Calculated properties

Task: estimate the r2SCAN+rVV10 result for Zr2P3S (P4mm).
Answer: incompressibility 137 GPa

Task: estimate the r2SCAN meta-GGA result for Te1 Ti2 (#12).
Answer: incompressibility 70 GPa

Task: estimate the r2SCAN meta-GGA result for Zn2Te3O8 (C2/c).
Answer: incompressibility 47 GPa

Q: What does r2SCAN meta-GGA give for Ca4 O6 Ru1 (#167)?
A: The incompressibility is 119 GPa.

Task: estimate the r2SCAN meta-GGA result for O3 Pb1 Rb2 (#36).
Answer: incompressibility 44 GPa

Task: estimate the r2SCAN meta-GGA result for Ga6 Sc5 Zr5 (#38).
Answer: incompressibility 96 GPa

Task: estimate the r2SCAN+rVV10 result for Al1 Se3 Y1 (#160).
Answer: incompressibility 37 GPa

Q: What does r2SCAN+U give for cubic BaFeO3 (#221)?
A: The incompressibility is 149 GPa.
When it is measured, the bulk modulus is 120 GPa (powder X-ray diffraction in a diamond-anvil cell to 50 GPa).